crystal & symmetry & system & method & theoretical min. direct gap [eV] & experiment \\
\hline
In3P2As(100) slab & Imm2, #44 & 8.4 Å thin film & PBE & 1.303 & - \\
Cs2SnBr2I4(110) slab & Imm2, #44 & 19.8 Å thin film & PBEsol & 0.433 & Cs2SnBr2I4 (alloy, Fm-3m): optical gap 1.4 eV (film, UV-vis-NIR absorption edge) \\
ordered W0.5Mo0.5O3 & Pm, #6 & - & PBE0@PBE & 4.566 & - \\
chalcopyrite CuGaSe2 & I-42d, #122 & - & PBE & 0.303 & band gap 1.7 eV (chalcopyrite, direct) \\
ordered CdSe0.5Te0.5 & P3m1, #156 & - & TPSS & 0.413 & - \\
h-GaTe & - & - & r2SCAN+D3(BJ) & 1.007 & GaTe (P63/mmc): smallest direct gap 1.45 eV (film, optical transmission) \\
PbBr2 & P3m1, #156 & isolated sheet, 1 ML & HSE06@PBE & 4.025 & bulk PbBr2 (Pnma): band gap 4.23 eV (from exciton spectrum) \\
CaPbTe2 & - & (11-20)-cut slab, ~9 Å thick ({110} of the parent cubic lattice), outermost Te replaced by Se & LDA & 1.704 & - \\
rhombohedral BN & - & - & LDA & 4.601 & BN (hexagonal (layered), P63/mmc): smallest direct gap 6.42 eV (film, 300 K, photocurrent excitation spectroscopy) \\
HfOS(001) slab & P213, #198 & 5.6 Å thin film & PBE0@PBE & 4.590 & - \\
hexagonal Li3P(11-20) slab & - & 6.3 Å thin film & PBE+D3 & 0.916 & - \\
ordered Si0.5Ge0.5 & Ama2, #40 & - & PBE0@PBE & 1.652 & - \\
ScCu2AlO4 & P-3m1, #164 & - & HSEsol & 3.629 & - \\
LiCuBr2 & P-4m2 & - & rSCAN & 2.229 & - \\
β-Si3N4 & P63/m, #176 & - & LDA & 4.261 & Si3N4 (Fd-3m): band gap 5.05 eV \\
Ga2TeSe & Cm & sheet, 4 layers & PBE+D3(BJ) & 0.934 & GaTe0.5Se0.5 (alloy, monoclinic, C2/m): band gap 1.8 eV (nanostructure, photoluminescence) \\